Computed values

| Crystal | Space group | System | Method | Remark | Result | measured |
|---|---|---|---|---|---|---|
| cubic LiCu3 | Pm-3m, no. 221 | - | DFT-HSE06 | - | computed band gap 0.00 eV | - |
| tetragonal CuLaF4 | P4/mmm, no. 123 | - | DFT-PBEsol | doubtful | mean electronic relative permittivity 3.115; long-wavelength refractive index (mean over directions) 1.765 | - |
| Mg2TiSiN4 | Pmn21 | +0.5% biaxial strain in the (001) plane | DFT-PBEsol | - | volume 11.5 Å³/atom | - |
| orthorhombic NiFeB2 | Imma, no. 74 | - | MACE-MPA-0 (machine-learned potential) | - | energy of formation -0.27 eV/atom | - |
| Ti8Pt | I4/mmm | - | r2SCAN+D3(BJ)-ATM | - | energy of formation -0.20 eV/atom | - |
| orthorhombic CBr2Se4 | Pna21, no. 33 | +1.5% uniaxial strain along [010], other dimensions held | HSE06+D3 | - | computed band gap 2.49 eV | - |
| α-magnesium pyrovanadate | - | -3% uniaxial strain along [010], other dimensions held | DFT-r2SCAN | without LO-TO splitting | top optical phonon 1012 cm-1 | - |
| rhombohedral Zn2Hg3S5 | R3m, no. 160 | +1% biaxial strain in the (11-20) plane | optPBE-vdW | - | volume 24.7 Å³/atom | - |
| trigonal SiSe2 (silicon diselenide) | P-3m1, no. 164 | - | DFT (LDA) | - | volume 20.5 Å³/atom | SiSe2 (Ibam): volume = 28.28 Å³/atom (diffraction) |
| cubic AlW2Ta | Fm-3m, no. 225 | - | DFT-HSE06 | doubtful: it includes the strain energy of another functional's geometry | energy of formation 0.17 eV/atom | - |
| rhombohedral Pd5Co | R32, no. 155 | -1% biaxial strain in the (0001) plane | TASK | - | density of states within about 0.2 eV of the Fermi level 0.994 states/eV per atom; spin polarisation near the Fermi level -72.89 %; largest spin moment on one atom 2.386 μB | - |
| Sr4Sc2C | I41/amd | at 4.5 GPa | WC | - | computed band gap 0.00 eV | - |
| tetragonal Bi2Ba5OSe | P4/mmm, no. 123 | - | DFT (LDA) | doubtful: it includes the strain energy of another functional's geometry | energy of formation -1.74 eV/atom | - |
| monoclinic In5Br4I | C2/m, no. 12 | - | DFT-r2SCAN | - | shortest distance from I to its first shell of neighbours 3.457 Å; longest distance from I to its first shell of neighbours 3.493 Å | - |
| tetragonal AgCsC2 | P42/mmc, no. 131 | - | DFT-r2SCAN | - | elastic constant C33 13.48 GPa; elastic constant C44 2.24 GPa; Poisson's ratio (Hill average) 0.309 | - |
| tetragonal CuSrSeF | P4/nmm, no. 129 | +1.5% biaxial strain in the (001) plane | DFT-PBEsol | - | volume 17.9 Å³/atom | unstrained CuSrSeF (P4/nmm): volume = 18.25 Å³/atom (diffraction) |
| TlCrF6 | R-3 | -0.75% biaxial strain in the (0001) plane | PBEsol+DMFT | - | largest lasting moment of a d shell in the paramagnet 2.927 μB; largest instantaneous moment of a d shell 3.018 μB | - |
| Sc2Fe2CSn2 | C2/m | no spin | LAK | - | density of states within about 0.4 eV of the Fermi level 0.697 states/eV per atom | - |
| hexagonal Sn2Ga3PdZn3 | P-62m, no. 189 | - | PET-MAD-S 1.6 (machine-learned potential) | doubtful: it relaxed to a cell whose proportions differ from the given one's by over 8% | energy of formation 0.00 eV/atom | - |
| triclinic Ga3ScLa4O12 | P-1, no. 2 | - | DFT-PBEsol | - | energy of formation -2.98 eV/atom | - |
| C8H9NTe | P-1 | - | SevenNet-0 (machine-learned potential) | doubtful: it includes the strain energy of another functional's geometry | energy of formation -0.08 eV/atom | - |
| tetragonal Pb4AlAu3Sr2 | P-4m2, no. 115 | - | SevenNet-l3i5 (machine-learned potential) | without LO-TO splitting | top optical phonon 182 cm-1 | - |
| monoclinic VCu2Te3Se | Cm, no. 8 | - | rev-vdW-DF2 | - | density of states within about 0.2 eV of the Fermi level 0.634 states/eV per atom | - |
| trigonal Sn3Ni2Co | P-3m1, no. 164 | - | DFT-r2SCAN | - | energy of formation 0.19 eV/atom | - |